Simulation summary

crystal, symmetry, case, method, result, observed
SnSi4, Cm, -, GGA-PBE, a-axis length 13.35 angstrom; unit-cell edge length b 4.025 angstrom; unit-cell parameter c 9.854 angstrom; calculated density 3.325 g/cm^3; avg. NN distance rNN 2.409 angstrom; conventional-cell β 119.4 deg, -
alpha-Ga4GeO8, C2/m, -, r²SCAN, a-axis length 12.25 angstrom; unit-cell edge length b 3.012 angstrom; unit-cell parameter c 9.420 angstrom; calculated density 5.603 g/cm^3; avg. NN distance rNN 1.855 angstrom; conventional-cell β 125.1 deg, "a = 12.169, b = 3.005, c = 9.414 Å (diffraction, on the paper's own axes)"
WPtS4, P2/m, at 1.5 GPa, r2SCAN+rVV10, a-axis length 5.282 angstrom; unit-cell edge length b 3.396 angstrom; unit-cell parameter c 6.179 angstrom; calculated density 7.601 g/cm^3; avg. NN distance rNN 2.395 angstrom; distance from tungsten to the closest atom in its first coordination shell 2.379 angstrom, -
Au7Cu3, C2, biaxially strained by -3% in the (100) plane, GGA-PBE, a-axis length 10.30 angstrom; unit-cell edge length b 4.845 angstrom; unit-cell parameter c 7.023 angstrom; calculated density 15.81 g/cm^3; avg. NN distance rNN 2.689 angstrom; distance from copper to the closest atom in its first coordination shell 2.640 angstrom, -